DFT results

tetragonal zirconium orthogermanate (ZrGeO₄) (space group I-4m2, tetragonal) by GGA-PBE -> calculated minimum vertical band gap 3.132 eV
L10 FePd (space group P4/mmm) by GGA-PBEsol -> DOS within ~0.2 eV of EF 0.632 states/eV per atom, electron spin polarization in an energy window around EF -57.60 %, largest on-site spin moment 2.869 μB [lab value: ordered moment 3.01 μB (for Fe, extrapolated from room temperature to 0 K, by neutron diffraction)]